We ran HSE06 hybrid DFT on TiNiSb in F-43m and found that its volume is 17.4 Å³/atom. As measured, it has a volume of 16.87 Å³/atom (diffraction).

We ran HSE06 hybrid DFT on o-silicon monophosphide and found that its volume is 23.3 Å³/atom. In experiments on it, the volume is 20.64 Å³/atom (293 K, diffraction).

We ran B3LYP on lithium iodate in P63 and found that its volume is 14.2 Å³/atom. In experiments on it, the volume is 13.44 Å³/atom (diffraction).

We ran r²SCAN0 on ReCl3 in R-3m and found that its volume is 27.6 Å³/atom. Measurements on it find a volume of 26.13 Å³/atom (diffraction).

When RbCaF3 in Pm-3m is calculated with r²SCANh, the volume is 17.6 Å³/atom. Measurements on it find a volume of 17.56 Å³/atom (diffraction).

When AlVTe2O8 in P21/c is calculated with r²SCAN+rVV10, the volume is 12.7 Å³/atom. In experiments on AlVTe2O8 (P21/c), the volume is 13.05 Å³/atom (298 K, diffraction).

We ran r²SCAN-L on osmium sesquisilicide in Pbcn and found that its volume is 14.2 Å³/atom. As measured, it has a volume of 13.74 Å³/atom (diffraction).

We ran SCAN on C40 chromium disilicide and found that its volume is 11.5 Å³/atom. Measurements on it find a volume of 12.02 Å³/atom (diffraction).

We ran PBE0 on NdAlGe in I41md and found that its volume is 22.1 Å³/atom.

We ran r²SCANh on double perovskite strontium yttrium tantalate and found that its volume is 14.0 Å³/atom. When it is measured, the volume is 14.04 Å³/atom (293 K, diffraction).

We ran r²SCANh on P-phase sodium niobium oxide and found that its volume is 11.8 Å³/atom. In experiments on NaNbO3 (Pbcm), the volume is 11.92 Å³/atom (diffraction).

When tetragonal BiOBr in P4/nmm is calculated with r²SCAN+D4, the volume is 21.2 Å³/atom. Measurements on it find a volume of 20.64 Å³/atom (diffraction).